Simulation summary

At the PBE level, a sheet of ZrSnTe4 (+1.6% biaxial strain in its plane) (remark: doubtful) shows a D(E) averaged from about 0.2 eV below to about 0.2 eV above EF of 0.363 states/eV per atom.
At the PBE level, Ni₈CoFe₃ (space group #10) shows a net spin moment of 1.27 μ_B/atom.
At the PBEsol level, Ni₂Pt₄Ge₂Si (space group #38) (-3% biaxial strain in the (001) plane) shows a unit-cell parameter a of 3.404 angstrom, a b-axis lattice constant of 10.76 angstrom, a lattice parameter c of 6.686 angstrom, a ρ_calc of 14.52 g/cc, an average nearest-neighbor distance ⟨dNN⟩ of 2.381 angstrom and a minimum distance from Si to its nearest neighbors of 2.387 angstrom.
At the MACE-MPA-0+D3(BJ) (machine-learned potential) level, Zn₃Hg₃S₅Se (space group #156) shows an average volume per atom of 23.1 A^3/atom.
According to r2SCAN, ordered In₀.₅GaAl₀.₅O₃ (space group #146) (+2.25% shear strain between [0001] and [11-20]) has an E(ε) − E(0) of 1.408 meV atom⁻¹ and a shear component of the stress tensor of 1.929 GPa.
According to r²SCAN+rVV10, MgBe₃O₄ (space group #121) has a ΔHf of -2.89 eV per atom.
According to PBE, Y₄PO₄Cl (space group #12) has an average volume per atom of 18.1 A^3/atom.
According to r2SCAN, HfIn₂MgO₆ (space group #164) (+1.5% uniaxial strain along [11-20]) has an average transverse strain of -0.516 %.
At the GW (G0W0 from PBE) level, w-BN (-3% uniaxial strain along [11-20], other dimensions held) shows a theoretical energy band gap of 6.42 eV. Experiment gives unstrained BN (h-BN, P63/mmc) a band gap of 5.9 eV (approximate).
According to r2SCAN, orthorhombic Cu₂GeSe₃ has an average volume per atom of 21.6 A^3/atom. Measurements on Cu2GeSe3 (Cc) find a volume of 21.48 Å³/atom (293 K, diffraction).
According to GFN1-xTB (tight binding), ordered TiSe₀.₅S₀.₅ (space group #25) (+2.4% biaxial strain in the (010) plane) has an average volume per atom of 17.6 A^3/atom.
At the PBEsol level, Ni₅Pt₂Fe (space group #123) shows a ΔHf of -0.11 eV per atom.
According to HSE06, HfFe₂BaO₆ (space group #123) has a net spin moment of 1.00 μ_B/atom.
At the PBEsol level, beta-Ga₂O₃ (space group #12) shows a ΔHf of -1.93 eV per atom. When Ga2O3 (C2/m) is measured, the formation enthalpy is -260.3 kcal/mol (β, 298 K).
According to HSE06, a 2D sheet of CdI₂ (+0.75% biaxial strain in its plane) has a theoretical energy band gap of 3.54 eV.
According to MACE-MPA-0+D3(BJ) (machine-learned potential), ordered LiTa₀.₅Nb₀.₅O₃ (space group #148) has a bulk elastic modulus of 147 GPa.
According to PET-MAD-S 1.6 (machine-learned potential), B2 AlCo (-0.5% biaxial strain in the (110) plane) (remark: without LO-TO splitting) has a highest optical phonon frequency at Γ of 364 cm^-1.
According to LAK, ordered In₀.₈₇₅Al₀.₁₂₅P₀.₈₇₅As₀.₁₂₅ (space group #6) (+1.5% biaxial strain in the (001) plane) has a theoretical energy band gap of 1.48 eV.
According to GFN1-xTB (tight binding), SiC (space group #186) (+1% biaxial strain in the (0001) plane) has a mh* (harmonic average over directions) of 0.742 m_e. In experiments on unstrained SiC (phase not stated), the hole mass is 1 m_e (mean value).
At the PBE+D3 level, BiSb₃Se₄Te₂ (space group #6) (+3% biaxial strain in the (001) plane) (remark: doubtful: the gap is so narrow that the bands may be inverted) shows a mh* (harmonic average over directions) of 0.127 m_e.
At the PBE level, Zr₄CN₃ (space group #65) (-1% uniaxial strain along [001]) shows a D(E) averaged from about 0.2 eV below to about 0.2 eV above EF of 0.284 states/eV per atom, an E(ε) − E(0) of 1.478 meV atom⁻¹ and a uniaxial normal stress (compression negative) of -3.741 GPa.
According to LDA, rutile-type ZrO2 (space group P42/mnm) (remark: doubtful: it includes the strain energy of another functional's geometry) has an energy difference ΔE with respect to the Pca21 phase of 88.94 meV atom⁻¹.
According to PET-OMAD-S (machine-learned potential), GaInAsBi (space group #160) has a frequency of the lowest Γ-point optical mode (negative values denote imaginary frequencies) of 32.72 cm^-1.
At the PBEsol level, Ti2TaNbN4 (space group Pmm2) (on the lattice of Zr2TaNbN4) shows an average nearest-neighbor distance ⟨dNN⟩ of 2.221 angstrom and an average of the 6 shortest interatomic distances from the Ti site of 2.234 angstrom.
At the PBE+D3(BJ) level, GaNaSeTe (space group #156) shows a ΔHf of -0.19 eV per atom.
At the PBEsol level, Fe₃Mn (space group #123) (+2% biaxial strain in the (100) plane) shows a net spin moment of 1.81 μ_B/atom.
At the PBE level, wurtzite ZnSe (space group P63mc) shows an average volume per atom of 23.6 A^3/atom. Experimentally, ZnSe (P63mc) has a volume of 22.39 Å³/atom (diffraction).
According to GFN1-xTB (tight binding), Mo3ReS8 (space group Pmm2) (-3% biaxial strain in the (010) plane) (remark: doubtful: it relaxed to a cell whose proportions differ from the given one's by over 8%) has a D(E) averaged from about 0.4 eV below to about 0.4 eV above EF of 0.234 states/eV per atom, an E(ε) − E(0) of 18.70 meV atom⁻¹ and a mean in-plane stress σ∥ (positive = tensile) of -5.734 GPa.
At the HSE06 level, ordered Sn₀.₂₅Ge₀.₂₅Si₀.₅O₂ (space group #71) (+3% shear strain between [001] and [100]) shows a theoretical energy band gap of 4.41 eV.
At the PBEsol level, NaMo6Se8 (space group R-3) (at 2 GPa) shows an average volume per atom of 19.6 A^3/atom. Experiment gives NaMo6Se8 (R-3) at ambient pressure a volume of 20.66 Å³/atom (300 K, diffraction).
At the CHGNet 0.3.0 (machine-learned potential) level, ordered Cd₀.₂₅Zn₀.₇₅S₀.₅Te₀.₅ (space group #115) (+1.6% biaxial strain in the (001) plane) (remark: doubtful: it relaxed to a cell whose proportions differ from the given one's by over 8%) shows an average volume per atom of 26.4 A^3/atom.
According to PBEsol, Mn₂PdCo₃ (space group #156) has a net spin moment of 0.94 μ_B/atom.